At the GGA-PBEsol level, Cd2BaSb2 in P-3m1, no. 164 shows a volume of 31 Å³/atom. According to PET-OMAD-S (machine-learned potential), pyrite-type RhSe2 has a volume of 18 Å³/atom. As measured, RhSe2 (Pa-3) has a volume of 17.84 Å³/atom (diffraction). At the GGA-PBE level, rock-salt CaO in Fm-3m (+1.6% uniaxial strain along [111]) shows a volume of 14 Å³/atom. Experimentally, unstrained CaO (Fm-3m) has a volume of 13.94 Å³/atom (298 K, diffraction). According to PET-OMat-S+D3(BJ) (machine-learned potential), CdCl2-type CdBr2 in R-3m (+4.5% uniaxial strain along [11-20]) has a volume of 30 Å³/atom.